Mo7Si15BAsO48 in P1 was studied in r2SCAN+U, where its volume equals 12 Å³/atom.
Within hybrid DFT (HSE06), Sr12Tl10O17 in P-3m1 is found to have a volume of 20 Å³/atom.
Within r2SCAN+U+rVV10, Ti6Sr2O13 in C2/m is found to have a volume of 12 Å³/atom. Measurements on it find a volume of 12.38 Å³/atom (diffraction).
Ga4Co2MgGe in P2 was studied in rev-vdW-DF2, where its volume equals 16 Å³/atom.
Within r2SCAN+rVV10, InTaSe2 in P-6m2 is found to have a volume of 23 Å³/atom.
Within DFT (r2SCAN), Ti3GaNdPb2SrO12 in P1 is found to have a volume of 13 Å³/atom.
Within DFT (r2SCAN), IrGa6Cs3S12 in R3 is found to have a volume of 34 Å³/atom.
Within DFT (r2SCAN), Al7Ge33 in P-3 is found to have a volume of 22 Å³/atom.
CdZn2Be2S5 in C2 was studied in DFT (r2SCAN), where its volume equals 18 Å³/atom.
Within DFT (r2SCAN), Ga6MoTi in I4_1/amd is found to have a volume of 15 Å³/atom.
wurtz-stannite CdAg2SiS4 was studied in hybrid DFT (HSE06), where its volume equals 23 Å³/atom.
Within DFT (r2SCAN), BiSbO3 in P21 is found to have a volume of 18 Å³/atom.
Within r2SCAN+rVV10, Mo2W5NiS14 in P1 is found to have a volume of 18 Å³/atom.
Within hybrid DFT (HSE06), TlBi7In3IrTa4O28 in P1 is found to have a volume of 14 Å³/atom.
In23EuAs8Se23Br in Cm was studied in r2SCAN+rVV10, where its volume equals 29 Å³/atom.
Within r2SCAN+rVV10, Na3ScGe2Se6 in P312 is found to have a volume of 25 Å³/atom.
Cu22MnCa6 in Fm-3m was studied in DFT (r2SCAN), where its volume equals 16 Å³/atom.
Within hybrid DFT (HSE06), GaZnMgS3Cl in Pm is found to have a volume of 22 Å³/atom.
HfGeTe4 in Cmc2_1 was studied in r2SCAN+D4, where its volume equals 30 Å³/atom. As measured, it has a volume of 29.03 Å³/atom (290 K, diffraction).
Within DFT (r2SCAN), Ta2Zr3N6 in R-3m is found to have a volume of 12 Å³/atom.
Fe2YSi3 in P-3m1 was studied in DFT (r2SCAN), where its volume equals 14 Å³/atom.
Y17Zr20N40 in R-3m was studied in DFT (r2SCAN), where its volume equals 14 Å³/atom.
CoCaSi2 in P2_1/m was studied in DFT (r2SCAN), where its volume equals 16 Å³/atom.
Within DFT (r2SCAN), Lu4Hf2Ta4SiC8 in P2/m is found to have a volume of 14 Å³/atom.